First-principles data

Calculations on the (101) surface of Sc3RhCo2 (space group P4/mmm) (11.8 Å film) with DFT (PBEsol) yield an electron work function of 3.5 eV.
With r2SCAN meta-GGA, we obtain for a (010)-oriented surface of Co$_5$IrSc$_6$ (space group Cmmm, #65) (19.7 Å thick layer) an E$_{surf}$ of 1.9 J/m².
With DFT-LDA, we obtain for Bi at the Te position (Bi$_\text{Te}$) (site 3 of 3) in Ga$_2$In$_4$Te$_3$Se$_3$ (space group P3m1, #156) (1 of 9 replaced) (remark: doubtful: it includes the strain energy of another functional's geometry) a substitution energy of 1.2 eV.
Calculations on Mo at the Ti position (Mo$_\text{Ti}$) in TiS$_2$ (space group I4$_1$/amd, #141) (1 of 8 replaced) with DFT (PBEsol) (remark: doubtful) yield a substitution energy of 2.3 eV.
Calculations on UCuAs2 (space group P4/nmm) with HSE06 hybrid DFT yield a DOS near E$_F$ (about ±0.2 eV) of 0.301 states/eV per atom, a spin polarization ratio near the Fermi energy of 43.52 % and a highest spin moment of any atom of 2.029 μ_B.
Calculations on Nb at the Ta position (Nb$_\text{Ta}$) (next to 12 Co, 3 Ta and 1 W) in Co$_8$MoWTa$_2$ (space group P3m1, #156) (1 of 6 replaced) with r2SCAN meta-GGA yield a DOS near E$_F$ (about ±0.4 eV) of 1.118 states/eV per atom, a spin polarization ratio near the Fermi energy of -26.77 %, a total spin moment m$_s$ of the cell of 42.78 μ_B and a highest spin moment of any atom of 1.822 μ_B.
With HSE06 hybrid DFT, we obtain for a neutral In vacancy (5-fold site) in a sheet of BiIn3Te6 (40-atom cell, from the pure elements) (remark: doubtful: it includes the strain energy of another functional's geometry) a defect formation enthalpy ΔH$_f$ of 0.8 eV.
Calculations on the (001) surface of Nb4SbSe8 (space group F-43m) (5.3 Å film) with vdW-DF2 yield a DOS near E$_F$ (about ±0.2 eV) of 0.858 states/eV per atom.
With MACE-MPA-0 (machine-learned potential), we obtain for Mg$_2$CdO$_3$ (space group Cmc2$_1$, #36) a formation energy per atom of -2.2 eV per atom.
Calculations on S at the O position (S$_\text{O}$) (site 1 of 3) in double perovskite TaAlCa$_2$O$_6$ (1 of 24 replaced) with HSE06 hybrid DFT yield a lattice parameter a of 5.451 Å, a lattice parameter b of 5.527 Å, a c-axis lattice parameter of 9.357 Å, an average distance from the impurity site to the 2 nearest atoms of 2.260 Å and a ΔV/V (per-atom volumes) of 3.508 %.
With r2SCAN+D3(BJ)+SOC, we obtain for Ga at the Sn position (Ga$_\text{Sn}$) (site 2 of 2) in Sn$_3$Pd$_{12}$Ti (space group P4/mmm, #123) (1 of 6 replaced) a DOS near E$_F$ (about ±0.4 eV) of 0.339 states/eV per atom.
Calculations on the (001) surface of BiF2Cl (space group Cmcm) (14.3 Å film) with r2SCAN meta-GGA yield an ionisation energy of 8.2 eV.
Calculations on a neutral vacancy on the Ge sublattice (V$_\text{Ge}$) (site 7 of 10) in Ge$_5$Si$_2$ (space group Cm, #8) (supercell size: 42 atoms, chemical potential limit: Ge-rich) with SevenNet-l3i5 (machine-learned potential) yield a defect formation enthalpy ΔH$_f$ of 1.6 eV.
With HSE06 hybrid DFT, we obtain for Cr at the In position (Cr$_\text{In}$) (site 1 of 2) in epsilon-InSe (dopant: Cr, 6.25%) a calculated max. energy gap near E$_F$ of 0.227 eV, a calculated ε(lowest unoccupied) − ε(highest occupied) of 0.000 eV, a total spin moment m$_s$ of the cell of 3 μ_B and a highest spin moment of any atom of 3.546 μ_B. As measured, undoped InSe (P-6m2) has a band gap of 1.31 eV (4 K, near-band-edge photoluminescence peak).
Calculations on Hf at the Bi position (Hf$_\text{Bi}$) (6-fold site) in Bi$_3$ScO$_6$ (space group P2$_1$/c, #14) (1 of 12 replaced) with r2SCAN+rVV10 yield a total spin moment m$_s$ of the cell of 1 μ_B and a highest spin moment of any atom of 0.216 μ_B.
Calculations on Co at the Ni position (Co$_\text{Ni}$) (next to 11 Ni and 1 Ta) in Ni$_8$Ta (space group I4/mmm, #139) (1 of 24 replaced) with PET-OMat-S (machine-learned potential) yield a substitution energy of 0.2 eV.
Calculations on PtIrLa$_3$ (space group C2/m, #12) with optB88-vdW yield a DOS near E$_F$ (about ±0.2 eV) of 0.715 states/eV per atom.
With DFT (PBEsol), we obtain for a (010)-oriented surface of GaInS$_2$Se (space group Cm, #8) (3.8 Å thick layer) an ionisation energy of 5.9 eV.
Calculations on Pd substituting for Pt (site 3 of 3) in RhPt5 (space group P4/mmm) (1 in 45) with HSE06 hybrid DFT yield a DOS near E$_F$ (about ±0.4 eV) of 1.091 states/eV per atom.
Calculations on a (11$\bar{2}$0)-oriented surface of Al$_2$Cu$_2$Pt (space group P3m1, #156) (8.1 Å thick layer) with BLYP yield a DOS near E$_F$ (about ±0.2 eV) of 0.428 states/eV per atom.
With HSE06 hybrid DFT, we obtain for W at the Cd position (W$_\text{Cd}$) in greenockite (CdS) (1 of 18 replaced) (remark: doubtful) a calculated max. energy gap near E$_F$ of 2.113 eV, a total spin moment m$_s$ of the cell of 0.250 μ_B and a highest spin moment of any atom of 0.202 μ_B. Experimentally, undoped CdS (P63mc) has a band gap of 2.42 eV (bulk).
Calculations on SnSi3Ge4 (space group Fmm2) with HSE06 hybrid DFT yield a calculated max. energy gap near E$_F$ of 1.007 eV and a calculated ε(lowest unoccupied) − ε(highest occupied) of 1.007 eV.
Calculations on a 2D form of MnAsSe$_4$ (space group C2/m, #12) (1-layer-thick film) with HSE06 hybrid DFT yield a calculated band gap of 0.0 eV.
With SevenNet-0 (machine-learned potential), we obtain for Ca5Bi2O2 (space group P4/mmm) a bulk elastic modulus of 49 GPa.
With r2SCAN meta-GGA, we obtain for the (010) surface of CoAsS (space group Pca21) (5.5 Å film) an E$_{surf}$ of 1.3 J/m².
Calculations on Ta3In2Se6 (space group R32) with HSE06 hybrid DFT yield a DOS near E$_F$ (about ±0.4 eV) of 0.256 states/eV per atom.
With r2SCAN meta-GGA, we obtain for HoLiSe$_2$ (space group R$\bar{3}$m, #166) a net magnetic moment μ of 1.0 μB/atom.
Calculations on neutral antisite Si on the S sublattice (Si$_\text{S}$) in Sc$_3$SiS$_2$ (space group Immm, #71) (30-atom supercell) with SOGGA yield a DOS near E$_F$ (about ±0.4 eV) of 0.284 states/eV per atom.
With r2SCAN meta-GGA, we obtain for Zn at the Al position (Zn$_\text{Al}$) in AlGa$_3$P$_2$As$_2$ (space group P$\bar{4}$m2, #115) (1 of 4 replaced) a calculated max. energy gap near E$_F$ of 1.596 eV and a calculated ε(lowest unoccupied) − ε(highest occupied) of 0.000 eV.
Calculations on TiIr2 (space group Fd-3m) with DFT-LDA (remark: doubtful: it includes the strain energy of another functional's geometry) yield a formation energy per atom of -0.3 eV per atom.
With HSE06 hybrid DFT, we obtain for CsCl-type MgPd a DOS near E$_F$ (about ±0.4 eV) of 0.289 states/eV per atom.
With r2SCAN meta-GGA, we obtain for Ba2SiO2S2 (space group P21/m) a calculated minimum direct band gap of 3.648 eV.